Computed values

LaCu2 (P6/mmm), +1.6% uniaxial strain along [0001] by DFT-PBEsol → volume 20 Å³/atom; vs observed: unstrained LaCu2 (P6/mmm): volume 20.81 Å³/atom (diffraction)
gallium orthoborate (GaBO3) (#167), in the unit cell of LuBO3 by HSE06@PBE → calculated smallest direct gap 2.897 eV